Compound  Space group  System  Functional  Remark  Result  measured
CdCl6InTi  P312, No. 149  -  SevenNet-l3i5 (machine-learned potential)  without LO-TO splitting  top optical phonon 248 cm-1  -
Mo2Ni  I4/mcm, No. 140  -  DFT-r2SCAN  -  lattice constant a 5.922 Å; lattice constant c 4.782 Å; density 9.927 g/cm³; mean distance to the nearest neighbour 2.483 Å; shortest distance from Mo to its first shell of neighbours 2.529 Å; longest distance from Mo to its first shell of neighbours 2.549 Å  -
Ba2MgO6Se  Fm-3m, No. 225  +2.4% biaxial strain parallel to (001), zero out-of-plane strain  DFT-HSE06  -  onset of strong absorption (10 per μm) 4.541 eV; reflectance at 589 nm 11.43 %; refractive index at 589 nm 2.022; extinction coefficient at 589 nm 0.000; refractive index at 193 nm 2.136; extinction coefficient at 193 nm 0.019  -
Gd4PSnTe2  Imma, No. 74  C2/m ordering, 62% unlike pairs  DFT-HSE06  doubtful: it includes the strain energy of another functional's geometry  energy relative to the P2/m order with 46% unlike pairs 73.73 meV/atom  -
BAlPSb  I212121  -  DFT-PBEsol  -  energy relative to the P-4m2 order -33.79 meV/atom  -
I4In2Sn  C2/m, No. 12  -  DFT-HSE06  -  theoretical band gap 1.89 eV  -
Br2Cl2In2Pb  C2/m, No. 12  (001) in-plane biaxial strain of +1.2%  r2SCAN+rVV10  -  volume 32.7 Å³/atom  -
VNi5Cu2  I4/mmm  -  DFT-HSE06  -  theoretical band gap 0.00 eV  -
BaFeS2O8  P-3m1  +1.5% uniaxial strain along [0001]  DFT-HSE06  -  theoretical band gap 3.84 eV  -
C10H18Br2N4S2Sn  P-1, No. 2  1.5 GPa  rVV10  -  volume 10.3 Å³/atom  C10H18Br2N4S2Sn (P-1) at ambient pressure: volume = 11.75 Å³/atom (293 K, diffraction)
C8NbSi4TaW2  Cm, No. 8  -  MGGAC  -  density of states within about 0.4 eV of the Fermi level 0.304 states/eV per atom  -
Sn3GeN2  P63/mmc  -  DFT-PBEsol  -  density of states within about 0.4 eV of the Fermi level 0.352 states/eV per atom  -
Ga2Te5  I4/m, No. 87  [001]–[100] shear strain: +3.38%  DFT-r2SCAN  -  energy relative to the unstrained cell 1.889 meV/atom; shear stress 0.542 GPa  -
BaIO6Rh  P312, No. 149  15 GPa  DFT-PBEsol  doubtful: two programs disagree under PBEsol  hole mass (harmonic mean over directions) 2.196 m_e  -
Ca2Ni2O5  P4/mmm, No. 123  -  DFT (LDA)  -  energy of formation -2.06 eV/atom  -
C10H8Cl2F2N2Pt  P-1, No. 2  0.5 GPa  r2SCAN+D3(BJ)  -  volume 11.1 Å³/atom  C10H8Cl2F2N2Pt (P-1) at ambient pressure: volume = 11.95 Å³/atom (150 K, diffraction)